Computed values

Q: What does HSE06 give for Be₂Mg₅S₈Zn (space group #5)?
A: The cell parameter a is 7.712 Å, the cell length b is 10.71 Å, the c-axis length is 7.715 Å, the ρ_calc is 2.404 g/cm^3, the mean distance to the closest neighbouring atom is 2.242 Å and the cell angle beta (conventional cell) is 90.00 deg.

When W5Ge3 (I4/mcm) is measured, a = 9.81, c = 4.92 Å (D8m W5Si3-type, high-pressure synthesised phase).
Task: estimate the r2SCAN result for W5Ge3 (space group I4/mcm).
Answer: cell parameter a 9.826 Å, c-axis length 5.020 Å, ρ_calc 15.58 g/cm^3, mean distance to the closest neighbouring atom 2.562 Å, minimum distance from Ge to its nearest neighbors 2.510 Å and maximum first-shell bond length around germanium 2.852 Å

Task: estimate the r2SCAN result for MoPtRh₂ (space group #25) (ε_[010] = +2.25%, uniaxial).
Answer: cell parameter a 2.736 Å, cell length b 4.471 Å, c-axis length 4.787 Å, ρ_calc 14.09 g/cm^3, mean distance to the closest neighbouring atom 2.716 Å and minimum distance from Mo to its nearest neighbors 2.706 Å

Task: estimate the r2SCAN+D3(BJ) result for NbW3S4Se4 (space group Imm2) (+3% uniaxial strain along [001]).
Answer: cell parameter a 3.253 Å, cell length b 25.28 Å, c-axis length 5.835 Å, ρ_calc 7.535 g/cm^3, mean distance to the closest neighbouring atom 2.462 Å and minimum distance from Nb to its nearest neighbors 2.467 Å

Task: estimate the HSE06 result for vacancy-ordered double perovskite Rb2SeBr6 (space group Fm-3m) (+2.4% uniaxial strain along [111]).
Answer: cell parameter a 10.80 Å, ρ_calc 3.850 g/cm^3, mean distance to the closest neighbouring atom 2.836 Å, minimum distance from Rb to its nearest neighbors 3.783 Å, maximum first-shell bond length around rubidium 3.878 Å and mean transverse strain ε_trans -0.497 %

Q: What does r2SCAN give for SnTi₆Zn (space group #123) ((001) biaxial strain, ε = -0.75%)?
A: The cell parameter a is 5.736 Å, the c-axis length is 4.097 Å, the ρ_calc is 5.806 g/cm^3, the mean distance to the closest neighbouring atom is 2.829 Å, the minimum distance from Ti to its nearest neighbors is 2.796 Å and the maximum first-shell bond length around titanium is 2.940 Å.

Q: What does r2SCAN give for Ir₈Ni (space group #139) (at 15 GPa)?
A: The cell parameter a is 8.003 Å, the c-axis length is 3.776 Å, the ρ_calc is 21.92 g/cm^3, the mean distance to the closest neighbouring atom is 2.663 Å, the minimum distance from Ni to its nearest neighbors is 2.662 Å and the maximum first-shell bond length around nickel is 2.668 Å.

Q: What does PBEsol give for Cu₃MnNiPd₄ (space group #42) (at 4 GPa)?
A: The cell parameter a is 3.742 Å, the cell length b is 11.05 Å, the c-axis length is 11.01 Å, the ρ_calc is 10.65 g/cm^3, the mean distance to the closest neighbouring atom is 2.528 Å and the minimum distance from Pd to its nearest neighbors is 2.501 Å.

Task: estimate the r2SCAN result for BaGe₂PdSi (space group #107) ((001) biaxial strain, ε = +0.75%).
Answer: cell parameter a 4.579 Å, c-axis length 10.14 Å, ρ_calc 6.517 g/cm^3, mean distance to the closest neighbouring atom 2.709 Å, minimum distance from Ge to its nearest neighbors 2.566 Å and maximum first-shell bond length around germanium 2.683 Å

When Cu3SbSe4 (I-42m) is measured, a = 5.654 Å and the density is 6 g/cm³ (298 K, pycnometric).
Task: estimate the r2SCAN result for permingeatite (Cu₃SbSe₄).
Answer: cell parameter a 5.664 Å, c-axis length 11.29 Å, ρ_calc 5.759 g/cm^3, mean distance to the closest neighbouring atom 2.426 Å, minimum distance from Se to its nearest neighbors 2.399 Å and maximum first-shell bond length around selenium 2.610 Å

Q: What does r2SCAN+D3(BJ) give for CrIrTe (space group Cmcm)?
A: The cell parameter a is 3.764 Å, the cell length b is 16.51 Å, the c-axis length is 3.839 Å, the ρ_calc is 10.35 g/cm^3, the mean distance to the closest neighbouring atom is 2.481 Å and the minimum distance from Cr to its nearest neighbors is 2.353 Å.

Q: What does HSE06 give for AlBi₂LaO₆ (space group #146)?
A: The cell parameter a is 5.863 Å, the c-axis length is 14.58 Å, the ρ_calc is 7.803 g/cm^3 and the mean distance to the closest neighbouring atom is 2.057 Å.